First-principles data

## AgCd2AlTe4 in P1
HSE06 hybrid DFT results
theoretical band-gap energy: 1.0 eV

## Sn3Se4S2, free-standing 2D crystal
r2SCAN meta-GGA results
electron affinity χ: 5.2 eV

## Hf3TiS8, sheet
DFT (PBEsol) results
electron affinity χ: 5.6 eV

## PbSnCTe in R3m
rVV10 results
remark: doubtful
electronic density of states near the Fermi level (within about 0.2 eV): 0.253 states/eV per atom

## ThRu3Si2 in P6/mmm, +2% biaxial strain in the (11-20) plane
AM05 results
electronic density of states near the Fermi level (within about 0.2 eV): 0.707 states/eV per atom

## B1 LaAs, +0.5% uniaxial strain along [110]
optB88-vdW results
remark: doubtful
electronic density of states near the Fermi level (within about 0.2 eV): 0.102 states/eV per atom

## half-Heusler ScAuSn
GW (G₀W₀@PBEsol) results
theoretical band-gap energy: 0.2 eV

## SbTaN2O in Fmmm
MACE-MPA-0 (machine-learned potential) results
wavenumber of the lowest-lying optical phonon at the Brillouin zone centre (negative if imaginary): -196.8 cm^-1

## Mg2HfSnO6 in I4/m
MACE-MPA-0 (machine-learned potential) results
remark: without LO-TO splitting
highest optical phonon frequency at Γ: 883 cm^-1

## ZrNi4Zn in F-43m, -0.8% biaxial strain in the (110) plane
vdW-DF-cx results
atomic volume: 12 A^3/atom

## YSc2GaN4 in I4/mmm
DFT-LDA results
theoretical Eg^dir: 0.367 eV

## InGaO3 in Cm, +2% uniaxial strain along [010]
revPBE results
remark: doubtful: it includes the strain energy of another functional's geometry
strain energy per atom: -3.724 meV atom⁻¹

## NbWTaSi6 in Fmm2
MACE-MPA-0 (machine-learned potential) results
enthalpy of formation: -0.4 eV/atom

## InCr2Fe3O9 in Cmcm
PBE+U results
atomic volume: 11 A^3/atom

## Pb2TiZrO6 in P4mm
DFT (PBEsol) results
enthalpy of formation: -2.5 eV/atom

## Mg2HgZnO4 in P4mm
AM05 results
theoretical band-gap energy: 0.0 eV

## HgBa2FeO4 in P4/mmm
DFT (PBEsol) results
ρ: 6.820 g/cm³
average nearest-neighbour interatomic distance: 2.231 Å
a-axis length: 3.896 Å
average Fe-site bond length (4 nearest neighbors): 1.909 Å

## wurtzite CdO
PET-OMat-S (machine-learned potential) results
remark: without LO-TO splitting
highest optical phonon frequency at Γ: 427 cm^-1
experimental value: CdO (rocksalt, Fm-3m): highest zone-centre phonon = 262 cm⁻¹ (infrared measurements)

## Zr2O3Se in Pmm2
SevenNet-0+D3(BJ) (machine-learned potential) results
enthalpy of formation: -2.7 eV/atom

## ZrTi2MoN4 in R3m, +2.4% biaxial strain in the (10-10) plane
DFT-LDA results
electronic density of states near the Fermi level (within about 0.2 eV): 0.464 states/eV per atom

## WSe2 in P6_3/mmc, on the lattice of WS2
rVV10 results
bulk modulus B: 114 GPa
experimental value: unstrained WSe2 (P63/mmc): bulk modulus = 72 GPa

## Ta4NbHfC4 in C2/m
PET-OMat-S (machine-learned potential) results
polycrystalline shear modulus in the Voigt-Reuss-Hill approximation: 131.0 GPa
VRH-averaged elastic modulus E: 332.2 GPa
Voigt-Reuss-Hill Poisson ratio ν_VRH: 0.268
longitudinal wave velocity of the polycrystalline aggregate: 5.607 km/s
vt (polycrystal): 3.157 km/s
Debye temperature from elastic constants: 442.7 K

## ordered GaAs0.5Sb0.5 in P3m1
DFT (PBE) results
atomic volume: 27 A^3/atom

## MoVN2 in P4/mmm, at 15 GPa
DFT (PBEsol) results
(V − V0)/V0: -3.849 %

## Zr4S5Se3, sheet, +1.6% biaxial strain in its plane
DFT-LDA results
ionization potential: 6.2 eV

## hexagonal WO3 in P6/mmm
DFT (PBEsol) results
bulk modulus B: 186 GPa
experimental value: WO3 (P21/c): bulk modulus = 27 GPa

## In4TeSe2S in R3m
PBE+D3(BJ) results
remark: doubtful: the gap is so narrow that the bands may be inverted
hole effective mass (harmonic mean over directions): 0.173 m₀

## PbCdS2 in P3m1, at 1.5 GPa
DFT (PBE) results
CBM effective mass: 0.41 m₀

## NaGa3Al in P6/mmm
r2SCAN meta-GGA results
atomic volume: 19 A^3/atom

## CoGaAl in F-43m
r2SCAN meta-GGA results
single-crystal elastic constant C44: 51.41 GPa
Voigt-Reuss-Hill Poisson ratio ν_VRH: 0.330
longitudinal wave velocity of the polycrystalline aggregate: 5.819 km/s
vt (polycrystal): 2.932 km/s
Debye temperature from elastic constants: 398.9 K

## SrHfZn6Ge3 in P-6, +0.8% biaxial strain in the (0001) plane
DFT (PBEsol) results
strain along the (0001) plane normal: -0.598 %

## B1 CsBr
DFT-LDA results
average ε∞: 2.800
n∞ (orientational average): 1.673
Δn (ne − no): 0.000
experimental value: CsBr (Pm-3m): electronic permittivity = 2.78, refractive index = 1.667 (at 5000 nm)